1T-HfSe2 in P-3m1 / optB88-vdW / theoretical direct band gap: 1.539 eV; vs expt.: smallest direct gap 2.02 eV (1T, reflectivity)
AuNiSi4 in P4/mmm, #123, at a pressure of 6 GPa / DFT (PBE) / volume: 15.1 Å³/atom
Co8GeSi7 in Cm, #8 / MACE-MPA-0 (machine-learned potential) / shear modulus (VRH average): 82.93 GPa / VRH-averaged elastic modulus E: 215.2 GPa / isotropic Poisson ratio (VRH): 0.297 / speed of sound (longitudinal, polycrystalline): 6.654 km/s / polycrystalline transverse sound velocity: 3.573 km/s / Debye characteristic temperature from elastic data: 521.2 K
Nb2BiTaLi4O12 in R3, #146 / DFT (PBEsol) / volume: 10.7 Å³/atom
TiO2 in P3221, #154 / DFT (PBE) (remark: without LO-TO splitting) / top zone-centre optical mode: 953 cm^-1; vs expt.: TiO2 (rutile, P42/mnm): highest zone-centre phonon 826 cm⁻¹ (Raman)
beta-HgS / r2SCAN meta-GGA / density ρ: 7.379 g/cc / average nearest-neighbor distance: 2.571 Å / lattice parameter along the a axis: 5.939 Å / average nearest-neighbor distance at the 4-coordinate S site: 2.571 Å; vs expt.: density 7.73 g/cm³ (β (black), powder), a = 5.852 Å (sphalerite, 298 K)
LiC in Immm, #71, -2% (001) biaxial strain / DFT (PBE) (remark: doubtful) / directional harmonic mean hole mass ⟨1/m_h*⟩⁻¹: 1.751 m_0
GaIn2Sb3 in Imm2, #44 / PBE+D3(BJ) (remark: without LO-TO splitting) / top zone-centre optical mode: 228 cm^-1
FeScGe in P-62m, #189 / DFT (PBE) / volume: 16.0 Å³/atom
PtRuMn6N2 in P4/mmm, #123 / DFT (PBEsol) (remark: doubtful) / D(E) averaged from about 0.2 eV below to about 0.2 eV above E_F: 0.905 states/eV per atom / spin polarisation in the vicinity of the Fermi level: 28.27 % / largest single-site spin moment (m_max): 3.090 Bohr magnetons
SnSi3O8 in Pmm2, #25, under uniaxial strain of +1% in the [001] direction / rigid-ion Morse (force field) / volume: 9.3 Å³/atom
Ti2Sn3O10 in P-421m / MACE-MPA-0 (machine-learned potential) / relative energy E_rel (reference: Cmm2 ordering): -6.379 meV/atom
SnGe2S3 in Cm / DFT (PBEsol) (remark: doubtful: it relaxed to a cell whose proportions differ from the given one's by over 8%) / volume: 21.6 Å³/atom
LuLaIr6B4 in P6/mmm, -1.5% uniaxial strain along [0001] / DFT (PBE) / ⟨ε_⊥⟩: 0.510 %
Cd3Au2Ni3 in Pmmm, #47, +0.8% (001) biaxial strain / r2SCAN meta-GGA / strain-induced change in total energy: 0.901 meV/atom / mean in-plane normal stress in the tension-positive convention: 1.187 GPa
CdMg3F8 in Cmmm, #65, under uniaxial strain of +1.5% in the [100] direction / vdW-DF / theoretical direct band gap: 5.526 eV